Task: estimate the r2SCAN result for TiSi2C3 in I-4m2.
Answer: volume 11.3 Å³ per atom

Q: What does MACE-MPA-0 (machine-learned potential) give for tetragonal RbSrBi in #129?
A: The volume is 46.9 Å³ per atom.

Q: What does r²SCAN+rVV10 give for monoclinic Ta5Cr in #12 (-1% uniaxial deformation along [001])?
A: The volume is 16.8 Å³ per atom.

Q: What does r²SCAN+D3(BJ) give for cubic RhPdCuAl in #216 (biaxial ε∥ = +1%, (111) plane)?
A: The volume is 13.2 Å³ per atom.

Q: What does SevenNet-0 (machine-learned potential) give for tetragonal Rh2LiSi2 in #127?
A: The volume is 13.8 Å³ per atom.

Task: estimate the r2SCAN result for orthorhombic Pt2Rh3Au4 in #42.
Answer: volume 15.8 Å³ per atom

Task: estimate the vdW-DF3-opt2 result for hexagonal Re3N in #187.
Answer: volume 12.3 Å³ per atom

Q: What does vdW-DF3-opt2 give for trigonal CaMg7O8 in #156?
A: The volume is 12.6 Å³ per atom.

Q: What does CHGNet 0.3.0 (machine-learned potential) give for Heusler ScPd2Sn in #225?
A: The volume is 18.0 Å³ per atom.
Experimentally, it has a volume of 17.19 Å³/atom (diffraction).

Q: What does rev-vdW-DF2 give for tetragonal BaCu2As2 in #123?
A: The volume is 21.5 Å³ per atom.

Task: estimate the TM result for orthorhombic VCrB4 in #47 (remark: doubtful).
Answer: volume 7.6 Å³ per atom

Task: estimate the PET-OMat-S+D3(BJ) (machine-learned potential) result for monoclinic NS in #14 (at 3 GPa).
Answer: volume 14.5 Å³ per atom